We ran DFT (PBEsol) on HfVO$_{4}$ (P2$_{1}$/c) and found that its volume is 10.3 Å³ per atom. We ran hybrid DFT (HSE06) on Cd-site Cu (next to 1 S and 3 Te) in CdZn$_{3}$S$_{3}$Te (P3m1) (1/6 substitution) and found that its calculated maximum bandgap in the neighbourhood of the Fermi energy is 0.257 eV and its calculated occupied-unoccupied gap is 0.000 eV. We ran MACE-MPA-0 (machine-learned potential) on Sn$_{3}$SiO$_{8}$ (P3m1) and found that its E$_{form}$ is -1.71 eV atom⁻¹. In the lab, YTaO4 (P2/c) shows an optical gap of 5.1 eV (at an unstated temperature, from absorption and luminescence, on a powder). When Sc substituting for Ta in M'-YTaO4 (P2/c) (1 in 4) is calculated with evGW0@r2SCAN, the calculated maximum bandgap in the neighbourhood of the Fermi energy is 3.877 eV and the calculated occupied-unoccupied gap is 1.893 eV. We ran HISS on CsNaTe (100) (P4/nmm) (7.9-Å-thick slab) and found that its conduction band minimum below the vacuum level is 1.92 eV. We ran DFT (r2SCAN) on Sn-site Ga in Sr$_{4}$SnO$_{6}$ (R-3c) (1/4 substitution) and found that its net magnetic moment of the simulation cell (spin only) is 1 Bohr magnetons and its maximum local spin moment is 0.131 Bohr magnetons. When the (11-20) surface of CePdSb (P63/mmc) (4.6 Å film) is calculated with r2SCAN+SOC (remark: doubtful: the gap is so narrow that the bands may be crossed or inverted), the calculated VBM–CBM gap is 0.13 eV. When a (110) thin film of Ti$_{2}$MoAl (roughly 14 Å in thickness, outermost Ti sites occupied by Ta) is calculated with hybrid DFT (HSE06), the calculated VBM–CBM gap is 0.00 eV. When Cs$_{2}$Se$_{3}$ (Cmc2$_{1}$) is calculated with DFT (PBEsol), the average electron effective mass is 0.49 mₑ. When the (100) surface of MgHfBi (P4/nmm) (4.3 Å film) is calculated with DFT (PBEsol), the work function φ is 3.93 eV. When CaTaGe (101) (P4/nmm) (7.2-Å-thick slab) is calculated with r2SCAN+SOC (remark: doubtful: it includes the strain energy of another functional's geometry), the E$_{surf}$ is 1.73 J/m^2. We ran hybrid DFT (HSE06) on Cd$_{3}$S$_{2}$Te (010) (Imm2) (12.8-Å-thick slab) and found that its IP is 5.72 eV. When the neutral N vacancy (site 2 of 6) in InGa$_{2}$Al$_{5}$N$_{8}$ (Pmm2) (32-atom simulation cell, with respect to the elemental phases) is calculated with DFT (PBEsol), the formation energy is 4.13 eV. When Cr-site W in hexagonal dichromium nitride (1/18 substitution) is calculated with HISS+SOC, the DOS within ~0.4 eV of E$_{F}$ is 0.317 states/eV per atom. When C-site P (4-fold site) in Al$_{6}$C$_{3}$N$_{2}$ (R-3m) (1/12 substitution) is calculated with hybrid DFT (HSE06), the energy of substitution is 1.47 eV. We ran PBEsol+SOC on the neutral C vacancy (site 2 of 2) in a sheet of zinc tetracyanoborate (19-atom supercell) and found that its net magnetic moment of the simulation cell (spin only) is 2 Bohr magnetons, its maximum local spin moment is 1.223 Bohr magnetons and its largest absolute orbital contribution to an atom's magnetic moment is 0.001 Bohr magnetons.